Computed values

Neutral H at an interstitial site (H_i) in AlZr2N MAX phase (supercell of 32 atoms) was studied in PBE, where its density of states N(E) averaged over approximately E_F ± 0.4 eV equals 0.369 states/eV per atom.
A sheet of Sn3GeC4 was studied in PBEsol, where its conduction band minimum below the vacuum level equals 3.3 eV.
Within PBE, a neutral O vacancy in WO3 in Pm-3m (32-atom cell, W-rich) (remark: doubtful: it includes the strain energy of another functional's geometry) is found to have an energy of formation of 0.5 eV.
Within LDA, a (001) thin film of Al2Cu3 (t_film ≈ 10 Å, surface ∥ parent {103}_tet, Co replacing the outermost Al) (remark: doubtful) is found to have a density of states N(E) averaged over approximately E_F ± 0.2 eV of 0.831 states/eV per atom.
Hf2ZrAl in Pmm2 was studied in SevenNet-0 (machine-learned potential), where its mixing energy relative to HfZr and HfAl in the P-6m2 structure equals -64.44 meV/atom.
Within HSE06@PBE, a two-dimensional structure of β-GaSe in P6_3/mmc (thickness of 4 layers) is found to have a computed band gap of 1.8 eV. Measurements on GaSe (P63/mmc) find a band gap of 2.3 eV (film, 3 layers, 77 K, scanning tunnelling spectroscopy).
A sheet of BiSbTe3 was studied in PBE, where its conduction band minimum below the vacuum level equals 4.4 eV.
Within HSE03, a two-dimensional structure of Pb3SnO4 in I4mm (thickness of 2 layers) (remark: doubtful) is found to have an IP of 5.2 eV.
Within r²SCAN, Hf4C3N in Pm-3m is found to have a transverse wave speed c_T in a polycrystalline solid of 3.987 km/s and a Debye temperature derived from elastic moduli of 567.4 K.
A two-dimensional structure of Sn3HfS8 in P-3m1 (thickness of 3 layers) was studied in r2SCAN+rVV10, where its IP equals 7.0 eV.
A sheet of WSeS was studied in GFN1-xTB (tight binding), where its computed band gap equals 2.1 eV.
Within GFN1-xTB (tight binding), C-site N (N_C) (site 3 of 6) in SnSi5C6 in P3m1 (x_N = 5.56%) is found to have a computed largest energy gap near the Fermi level of 1.695 eV and a computed HOMO-LUMO gap of 0.000 eV.
Sb substituting for Te in ZnHgSTe in Pmm2 (1 in 8) was studied in HSEsol, where its computed HOMO-LUMO gap equals 0.000 eV.
A (0001) slab of hexagonal GeO2 (9.5 Å thick layer) was studied in PBEsol+SOC, where its surface energy equals 0.6 J/m^2.
Within PBEsol, Li-site Cd (Cd_Li) in Zn3LiSbO6 in R-3c (1 out of 4) is found to have a computed largest energy gap near the Fermi level of 1.202 eV and a computed HOMO-LUMO gap of 0.000 eV.
K4I2BrCl in I4/mmm was studied in WC (remark: doubtful: it includes the strain energy of another functional's geometry), where its mixing energy relative to K4Br3Cl and K4I3Cl in the Im-3m structure equals 9.909 meV/atom.
Within PBEsol, Ge-site C (C_Ge) (next to 2 Si and 2 Sn) in SnSi3Ge4 in Pmm2 (1 out of 16) is found to have a computed HOMO-LUMO gap of 0.135 eV and a computed largest energy gap near the Fermi level of 0.212 eV.
A (11-20) slab of ZnHgO2 in P3m1 (6.8 Å thick layer) was studied in PBE0+D3(BJ), where its computed band gap equals 3.1 eV.
Zr3Ti2VC6 in C2/m was studied in PET-OMAD-S (machine-learned potential), where its bulk modulus K equals 242 GPa.
A neutral H monovacancy (V_H) in LiNaSiH6 in F-43m (supercell of 36 atoms) was studied in TASK, where its computed largest energy gap near the Fermi level equals 1.736 eV and its computed HOMO-LUMO gap equals 1.466 eV.
A (110) slab of V2MgO6 in C2/m (9.6 Å thick layer) was studied in LDA, where its average nearest-neighbor distance equals 1.728 Å, its distance between the top and bottom atomic planes of the slab equals 8.487 Å and its minimum interatomic distance equals 1.627 Å.
GeCSi6O16 in P-4 was studied in SevenNet-0 (machine-learned potential), where its heat of formation equals -2.4 eV per atom.
Within r²SCAN, A15 GaNb3 is found to have a heat of formation of -0.2 eV per atom.
Within AM05, the (110) surface of Pd in Fm-3m (4.2 Å film) is found to have a workfunction of 4.6 eV. Experimentally, the (110) surface of Pd (Fm-3m) has a work function of 5.2 eV (single crystal, (110) face, photoemission).